Computed values

ferrous pyrophosphate, (010)-oriented slab, with a thickness of about 12 Å | PBEsol+DMFT | largest paramagnetic-state d-shell local moment at long times 3.869 μ_B | highest instantaneous on-site magnetic moment of the d electrons 3.886 μ_B
A15 AuTa3, Pt dopant on an Au site, 1 out of 8 | PBEsol | substitution energy -1.42 eV
cubic ZnCuAuRh (F-43m), (110) slab, 4.3 Å thick film | PET-OMAD-S (machine-learned potential) | specific surface energy 1.45 J/m^2
ZrPd2Si2 (Cmc21), (010) surface, 11.2 Å film | HSE12s | E_vac − EF 4.25 eV
monoclinic MgAsTe2Br (C2/m) | GAM (remark: doubtful: the gap is so narrow that the bands may be inverted) | harmonic mean of the directional hole effective masses 0.508 m_0
monoclinic TaZr2Te6 (C2/m) | OFR2 | calculated Eg 0.00 eV
triclinic PdBaI4O12 (P1), neutral O vacancy (site 4 of 12), 36-atom simulation cell, with respect to the elemental phases | r2SCAN | formation energy 1.77 eV
PuTe2 (P4/nmm), (101) surface, 7.8 Å film | BEEF-vdW | N(E) within ~0.2 eV of EF 2.100 states/eV per atom | spin polarization ratio near the Fermi energy 98.99 % | maximum atom-resolved spin moment 5.322 μ_B
tetragonal AlPt3 (I4/mcm), Pd dopant on an Al site, Pd doping level: 12.5% | r2SCAN | lattice parameter along the a axis 5.510 Å | unit-cell edge length c 7.792 Å | mean dopant–neighbour distance over the 12 closest atoms 2.790 Å | lattice volume change on a per-atom basis 0.211 %
orthorhombic Sc4S3 (Cmmm), Se dopant on a S site (site 1 of 2), 1 out of 12 | r2SCAN | N(E) within ~0.4 eV of EF 0.544 states/eV per atom
cubic RhSr2 (Fm-3m), (110) slab, 10.2 Å thick film | HSE06 (remark: doubtful: it includes the strain energy of another functional's geometry) | specific surface energy 0.53 J/m^2
orthorhombic In3CdGa2Zr10 (Fmm2) | PBEsol | E_f -0.38 eV per atom
fct PtCo | PBEsol | N(E) within ~0.4 eV of EF 1.158 states/eV per atom | spin polarization ratio near the Fermi energy -55.23 % | maximum atom-resolved spin moment 1.880 μ_B; vs observed: ordered moment = 1.7 μB (for Co, on a powder)
hexagonal Bi3Au3Ba (P63/m), (0001) slab, 9.6 Å thick film | WC | N(E) within ~0.2 eV of EF 0.406 states/eV per atom
beta-TaNO (P21/c), (100) surface, 14.7 Å film | r2SCAN | calculated minimum direct band gap 1.991 eV; vs observed: bulk TaNO (P21/c): smallest direct gap = 2.67 eV (powder, optical)
tetragonal Ba3Ge2Te6 (I4/mmm), neutral Te vacancy (6-fold site), 33-atom simulation cell, with respect to the elemental phases | MACE-MPA-0 (machine-learned potential) | formation energy 0.38 eV